Simulation summary

Task: estimate the r2SCAN+rVV10 result for Pb₂Pt [#140].
Answer: volume per atom 23 Å³ per atom

Task: estimate the DFT (r2SCAN) result for Ta₂PbO₆ [#162].
Answer: volume per atom 15 Å³ per atom

Q: What does r2SCAN+rVV10 give for TlZn2TaO6 [R3]?
A: The volume per atom is 12 Å³ per atom.

Task: estimate the DFT (r2SCAN) result for CeNiSi2 [Cmcm].
Answer: volume per atom 17 Å³ per atom

Task: estimate the r2SCAN+rVV10 result for SnSrAs₂ [#166].
Answer: volume per atom 26 Å³ per atom

Task: estimate the r2SCAN+rVV10 result for α-Hg₃S₂Cl₂ [#199].
Answer: volume per atom 26 Å³ per atom
Measurements on it find a volume of 25.52 Å³/atom (diffraction).

Q: What does DFT (r2SCAN) give for ZrMg₄Pr [#129]?
A: The volume per atom is 24 Å³ per atom.

Task: estimate the DFT (r2SCAN) result for cubic Cu₂Se [#225].
Answer: volume per atom 16 Å³ per atom
In the lab, Cu2Se (F-43m) shows a volume of 16.60 Å³/atom (diffraction).

Task: estimate the r2SCAN+rVV10 result for CoBrCl [#17].
Answer: volume per atom 26 Å³ per atom

Q: What does DFT (r2SCAN) give for Dy5Pd2Sb [I4/mcm]?
A: The volume per atom is 25 Å³ per atom.

Q: What does HSE06+D3 give for GaCuI₂ [#164]?
A: The volume per atom is 31 Å³ per atom.

Q: What does DFT (r2SCAN) give for HfOS [P213]?
A: The volume per atom is 15 Å³ per atom.

Task: estimate the DFT (r2SCAN) result for cubic FeVSb.
Answer: volume per atom 17 Å³ per atom

Q: What does DFT (r2SCAN) give for Ca₃PBr₃ [#221]?
A: The volume per atom is 29 Å³ per atom.

Q: What does DFT (r2SCAN) give for HfOsPt2 [P-3m1]?
A: The volume per atom is 16 Å³ per atom.

Task: estimate the DFT-PBE result for LaCo2Ge2 [I4/mmm].
Answer: volume per atom 17 Å³ per atom